Computed values

SnI2O6F2 (P21), nanosheet, 2 layers by HSE06+D3 => calculated E_gap 4.80 eV; vs observed: bulk SnI2O6F2 (P21): band gap 4.08 eV
Ta2Mn3Ni (P63/mmc) by DFT-LDA => near-Fermi-level density of states (DOS, window half-width ≈ 0.4 eV) 0.992 states/eV per atom